When MnNi6Ge4Si2 (space group P6/mmm) is calculated with PBE, the total magnetic moment per atom is 0.00 Bohr magnetons per atom.
When Rb2TlCuF6 (space group No. 225) is calculated with r2SCAN, the total magnetic moment per atom is 0.00 Bohr magnetons per atom.
Experimentally, NiO (Fm-3m) has a formation enthalpy of -239.7 kJ/mol (298.15 K). We ran r2SCAN+U on NiO (space group No. 194) and found that its E_f is -1.21 eV atom⁻¹.
We ran r2SCAN on Li2NiGa2 (space group R3m) and found that its density ρ is 5.45 g/cm^3, its cohesive energy of the solid is 2.98 eV atom⁻¹ and its DOS at the Fermi level is 0.35 per eV per atom.
When Zr2V3F15 (space group P2/m) is calculated with r2SCAN+U, the density ρ is 3.01 g/cm^3 and the ΔE vs. competing phases is 65 meV/atom.
When BaMo3S3 (space group No. 176) is calculated with r2SCAN, the E_f is -1.08 eV atom⁻¹.
When Gd2O3 (Ia-3) is measured, the volume is 15.80 Å³/atom (293 K, diffraction). We ran r2SCAN on monoclinic Gd2O3 (space group No. 12) and found that its atomic volume is 14.5 Å³ per atom.
When Na2NiTi5O12 (space group No. 6) is calculated with r2SCAN+rVV10, the density ρ is 3.58 g/cm^3, the ΔE vs. competing phases is 43 meV/atom and the cohesive energy of the solid is 6.24 eV atom⁻¹.
In the lab, LiIO3 (P63) shows a volume of 13.44 Å³/atom (diffraction). When LiIO3 (space group P63) is calculated with r2SCAN, the atomic volume is 13.4 Å³ per atom.
As measured, La3S4 (I-43d) has a formation enthalpy of -401 kcal/mol (298 K). We ran PBE on Th3P4-type La3S4 (without spin polarization) and found that its E_f is -2.17 eV atom⁻¹.
We ran HSE06 on Cs3Au3Sb2 (space group I-43m) and found that its calculated direct band gap is 0.88 eV.
When CoPtBe2 (space group No. 139) is calculated with r2SCAN, the bulk elastic modulus is 223 GPa.